We ran HSE06 on TaIrPtNi intermetallic (space group Pmmm) and found that its theoretical band gap is 0.0 eV. When cobalt aluminum silicide (CoAlSi) (space group P2₁/m) is calculated with SevenNet-0 (machine-learned potential), the enthalpy of formation is -0.5 eV/atom. We ran HISS on Cd₄MgSe₄Te (space group Imm2) and found that its theoretical Eg^dir is 1.933 eV. We ran r2SCAN on cotunnite-type calcium hydride (space group Pnma) and found that its theoretical band gap is 3.5 eV. When Cd3GeN (space group Pm-3m) (on the lattice of Mg3GeN) is calculated with HSE06, the DOS near EF (about ±0.2 eV) is 0.271 states/eV per atom. We ran CHGNet 0.3.0 (machine-learned potential) on strontium copper oxide (SrCu₂O₃) (space group Cmmm) and found that its volume is 14 Å³/atom. We ran PBEsol on lithium yttrium selenide (LiYSe₂) (space group P4/mmm) (remark: doubtful: the gap is so narrow that the bands may be crossed or inverted) and found that its theoretical Eg^dir is 0.101 eV. We ran PBEsol+D3(BJ) on lithium mercury bromide (LiHgBr₃) (space group C2/m) (+0.5% (001) biaxial strain) and found that its theoretical Eg^dir is 1.817 eV. When MgC₂ (magnesium acetylide) (space group P4₂/mnm) (+1% (001) biaxial strain) is calculated with LDA (remark: without LO-TO splitting), the ω_max(Γ) is 1962 cm⁻¹. When palladium selenide (Pd₄Se) (space group P-42₁c) (-1% (001) biaxial strain) is calculated with PBEsol, the DOS near EF (about ±0.2 eV) is 0.449 states/eV per atom, the strain energy per atom is 1.468 meV atom⁻¹ and the average in-plane normal stress (+ tensile, − compressive) is -1.476 GPa. When strontium calcium gallium nitride (Sr₂CaGaN₃) (space group P4/mmm) (+1.8% [110]/[001] shear strain) is calculated with r²SCAN0, the theoretical band gap is 1.2 eV. When Hf₃C₂F (space group P-3m1) is calculated with r2SCAN (remark: without LO-TO splitting), the ω_max(Γ) is 626 cm⁻¹. We ran r2SCAN on Hf2Nb2C3N (space group Pmmm) and found that its theoretical band gap is 0.0 eV. When VZn2Al (space group P4/mmm) (on the lattice of NbZn2Al) is calculated with r2SCAN (remark: without LO-TO splitting), the ω_max(Γ) is 291 cm⁻¹. When scandium aluminum nitride (Sc₅Al₂N₇) (space group R-3m) is calculated with r2SCAN, the electron effective mass is 0.33 m0. We ran HSE06 on zinc carbide (Zn₂C) (space group P-3m1) and found that its volume is 14 Å³/atom. When hafnium indium carbide MAX phase is calculated with r2SCAN, the unit-cell edge length a is 3.315 Å, the c lattice constant is 14.79 Å, the density is 11.41 g/cm^3, the ⟨dNN⟩ is 2.484 Å and the smallest separation between any indium atom and another atom is 3.135 Å. Measurements on it find a = 3.308 Å (powder, X-ray diffraction) and a density of 11.57 g/cm³ (theoretical density from lattice parameters). When hafnium platinum selenide (HfPt₂Se₆) (space group R-3) is calculated with r²SCAN+D3(BJ)-ATM, the volume is 24 Å³/atom. We ran r2SCAN on RbBC (space group P63/mmc) and found that its density is 4.654 g/cm^3, its ⟨dNN⟩ is 2.101 Å, its unit-cell edge length a is 2.926 Å, its c lattice constant is 10.42 Å and its mean bond length between the Rb site and its 18 nearest neighbours is 3.046 Å. When La2PdZnAs2O2 (space group P-4m2) (+0.8% biaxial strain in the (110) plane) is calculated with PBEsol, the lowest optical-branch frequency at the BZ center (negative for an imaginary mode) is 56.87 cm⁻¹. When dhcp palladium (uniaxial strain ε = +1.6% along [11-20]) is calculated with HSE06, the volume is 15 Å³/atom. As measured, unstrained Pd (Fm-3m) has a volume of 14.75 Å³/atom (diffraction). When TaTiC2 (space group Pmmn) is calculated with PET-OMAD-S (machine-learned potential), the bulk modulus B0 is 265 GPa. When B2Al4P5As (space group P3m1) (+0.75% biaxial strain in the (0001) plane) is calculated with r2SCAN, the strain energy per atom is 1.254 meV atom⁻¹ and the average in-plane normal stress (+ tensile, − compressive) is 1.468 GPa. We ran WC on MgZr2Rh3 (space group P4/mmm) (on the lattice of MgTi2Rh3) and found that its theoretical band gap is 0.0 eV.